Formula & Symmetry & Case & Functional & Remark & Result & experiment \\
\hline
vacancy-ordered double perovskite Br$_{6}$Rb$_{2}$Sn & - & - & PBEsol & - & atomic volume 33.3 Å^3/atom & - \\
Li$_{2}$O$_{3}$Pb & C2/c, monoclinic & - & PBEsol & - & lowest ω$_{opt}$(Γ) (< 0 if imaginary) 83.23 1/cm & - \\
SSeSn & P-3m1, trigonal & under biaxial strain of +1.5% in the (0001) plane, other dimensions fixed & LDA & - & direction-averaged hole mass m$_{h}$ (harmonic mean) 0.635 m0 & - \\
Fe3CoPtNi & P3m1 & - & LDA & - & atomic volume 11.2 Å^3/atom & - \\
GeLiNbO$_{5}$ & Pnma, orthorhombic & uniaxial strain ∥ [100]: -1% & PBE & - & cell parameter a 7.781 angstrom; b-axis lattice constant 6.780 angstrom; c-axis lattice parameter 7.635 angstrom; volumetric mass density 4.164 g cm⁻³; average nearest-neighbour interatomic distance 1.812 angstrom; shortest O–neighbor distance in the first coordination shell 1.760 angstrom & GeLiNbO5 (Pnma): a = 7.75, b = 6.713, c = 7.522 Å (on the paper's own axes) \\
YIn2AlO6 & R3 & -0.8% uniaxial strain along [0001] & AM05 & - & atomic volume 12.0 Å^3/atom & - \\
Ge$_{4}$SSe$_{2}$Te & Pm, monoclinic & uniaxial strain ∥ [010]: -3% & r²SCAN+rVV10 & - & theoretical E$_{gap}$ 0.64 eV & - \\
F$_{12}$MnNa$_{4}$Si & R-3m, rhombohedral & - & PBEsol & - & E$_{form}$ -2.78 eV atom⁻¹ & - \\
InN$_{4}$Sc$_{2}$Y & I-4m2, tetragonal & +1.5% (001) biaxial strain & PBEsol & - & E$_{strain}$ 5.889 meV per atom; mean biaxial stress (tension positive) 5.085 GPa & - \\
CNZr$_{3}$ & R-3, rhombohedral & -1% (0001) biaxial strain & PET-OMat-S (machine-learned potential) & - & E$_{strain}$ 2.980 meV per atom; mean biaxial stress (tension positive) -3.296 GPa & - \\
Ir$_{2}$NiPdSi$_{4}$ & Pm, monoclinic & - & SevenNet-0 (machine-learned potential) & doubtful: it relaxed to a cell whose proportions differ from the given one's by over 8% & atomic volume 13.8 Å^3/atom & - \\
ZnTe & F-43m & - & PBE & - & volumetric mass density 5.460 g cm⁻³; average nearest-neighbour interatomic distance 2.671 angstrom; cell parameter a 6.169 angstrom; average nearest-neighbor distance at the 4-coordinate Te site 2.671 angstrom & density = 5.54 g/cm³ (zinc blende), a = 6.101 Å \\
AgInTe$_{2}$ & R3m, rhombohedral & - & MACE-MPA-0 (machine-learned potential) & - & atomic volume 35.2 Å^3/atom & AgInTe2 (I-42d): volume = 33.02 Å³/atom (diffraction) \\
CNb$_{2}$ & P-3m1, trigonal & -0.5% (0001) biaxial strain & PBE & - & atomic volume 14.2 Å^3/atom & - \\
Si$_{8}$Ti$_{3}$Zr & Amm2, orthorhombic & uniaxial strain ∥ [010]: +1.6%, transverse dimensions constant & PBEsol & - & theoretical E$_{gap}$ 0.00 eV & - \\
S$_{3}$Se$_{5}$W$_{4}$ & P3m1, trigonal & +1% (0001) biaxial strain & GFN1-xTB (tight binding) & - & electron effective mass m* 0.66 m0 & - \\
BNiSi$_{2}$Ti$_{5}$ & Amm2, orthorhombic & +1% (001) biaxial strain & CHGNet 0.3.0 (machine-learned potential) & - & atomic volume 14.0 Å^3/atom & - \\
B$_{2}$MgO$_{6}$Zr & R-3, rhombohedral & - & PBEsol & - & B$_{0}$ 145 GPa & - \\
C49 Si$_{2}$Ti & - & [100], [010] shear strain component = +1.5% & LDA & - & average nearest-neighbour interatomic distance 2.469 angstrom; shortest Si–neighbor distance in the first coordination shell 2.378 angstrom; maximum first-shell Si–neighbour separation r$_{max}$ 3.088 angstrom & - \\
L12 Pt$_{3}$Sn & - & - & PBE & without LO-TO splitting & highest-frequency Γ mode without LO–TO splitting 164 1/cm & - \\
HILi$_{6}$S$_{2}$ & C2, monoclinic & +3% (001) biaxial strain & PBEsol & - & maximum first-shell H–neighbour separation r$_{max}$ 1.891 angstrom; strain along the (001) plane normal -2.616 % & - \\
Mg$_{3}$S$_{4}$Zn & C2/m, monoclinic & +2.4% (010) biaxial strain & r²SCAN & - & maximum first-shell Zn–neighbour separation r$_{max}$ 2.650 angstrom; strain along the (010) plane normal -1.247 % & - \\
monoclinic Br$_{6}$K$_{2}$Sn & - & -1% (001) biaxial strain & PBEsol & - & E$_{strain}$ 0.284 meV per atom; mean biaxial stress (tension positive) -0.111 GPa & - \\
Al$_{2}$ScTa & Pmn2$_{1}$, orthorhombic & - & PBEsol & - & atomic volume 18.4 Å^3/atom & - \\